Computed values

At the PET-OMat-S (machine-learned potential) level, LiAlSn2Sb4 (lithium aluminum tin antimonide) (No. 82) (at 3 GPa) shows a cell volume per atom of 31 Å³/atom.
At the PET-MAD-S 1.6+D3(BJ) (machine-learned potential) level, BiF5 (bismuth pentafluoride) (No. 194) shows a cell volume per atom of 17 Å³/atom. In the lab, BiF5 (I4/m) shows a volume of 15.26 Å³/atom (diffraction).
At the r2SCAN level, Pb2ZrTiO6 (PZT 50/50) (No. 123) (at 2.5 GPa) shows a cell volume per atom of 13 Å³/atom.
According to LDA, Cd2Si2P3I3 (Cm) has a cell volume per atom of 24 Å³/atom.
According to PBE+D3(BJ), gray antimony (Sb) (-2% biaxial strain in the (0001) plane) has a cell volume per atom of 29 Å³/atom. Experiment gives unstrained Sb (R-3m) a volume of 30.14 Å³/atom (diffraction).
At the SevenNet-l3i5 (machine-learned potential) level, BAl2Sb3 (I-4m2) shows a cell volume per atom of 26 Å³/atom.
At the PBE level, PNbSe4 (No. 65) shows a cell volume per atom of 24 Å³/atom.
According to PBE, rock-salt HfC (Fm-3m) (-3% biaxial strain in the (110) plane) has a cell volume per atom of 12 Å³/atom.